| formula | space group | system | observed | functional | remark | result |
|---|---|---|---|---|---|---|
| rhombohedral Na$_{3}$LuCl$_{6}$ | R$\bar{3}$ | (11$\bar{2}$0)-oriented surface, 14.0 Å film | - | BLYP+D3 | - | E$_{vac}$ − E$_{CBM}$ 1.95 eV |
| triclinic ordered Sc$_{3}$AsTe$_{1.5}$Se$_{0.5}$ | P$\bar{1}$ | iodine substituting for tellurium (site 1 of 2), 1 in 9 | - | PBEsol | - | near-Fermi-level density of states (DOS, window half-width ≈ 0.4 eV) 0.502 states/eV per atom |
| Nb3Ru | Fm-3m | Ti substituting for Nb (next to 8 Nb), 1 in 24 | - | PBEsol | - | substitution energy E$_{sub}$ 0.04 eV |
| hexagonal YNiSn | P$\bar{6}$2m | (10$\bar{1}$0)-oriented surface, 6.2 Å film | - | HSE06 | - | near-Fermi-level density of states (DOS, window half-width ≈ 0.2 eV) 0.548 states/eV per atom |
| CoCuAl2 | Fm-3m | Zn substituting for Cu, 1 in 8 | - | SevenNet-l3i5 (machine-learned potential) | - | substitution energy E$_{sub}$ 0.64 eV |
| Sc2Zr3C4 | C2/m | - | - | HSE06 | - | near-Fermi-level density of states (DOS, window half-width ≈ 0.4 eV) 0.282 states/eV per atom |
| trigonal SnO$_{2}$ | P$\bar{3}$m1 | two-dimensional (2D) nanosheet, 3 layers | bulk SnO2 (P42/mnm): band gap 3.6 eV (300 K, optical) | LDA | - | calculated band-gap energy 2.19 eV |
| open-framework Si (Si24) | Cmcm | Co substituting for Si (site 1 of 3), 1 in 60 | - | PBEsol | - | substitution energy E$_{sub}$ 1.91 eV |
| tetragonal SrCa$_{2}$Au | P4/mmm | - | - | r²SCAN | - | near-Fermi-level density of states (DOS, window half-width ≈ 0.4 eV) 0.838 states/eV per atom |
| tetragonal ordered Ta$_{2}$W$_{2.5}$Mo$_{0.5}$ | P4/mmm | (110)-oriented surface, 6.8 Å film | - | r²SCAN | - | electron work function 4.79 eV |
| BaIrGa6 | P4/mmm | - | - | PBEsol | - | near-Fermi-level density of states (DOS, window half-width ≈ 0.4 eV) 0.388 states/eV per atom |
| CaCuO2 | P4/mmm | Ta substituting for Ca, 1 in 8 | - | r²SCAN+D3(BJ)+SOC | doubtful: it includes the strain energy of another functional's geometry | substitution energy E$_{sub}$ 0.28 eV |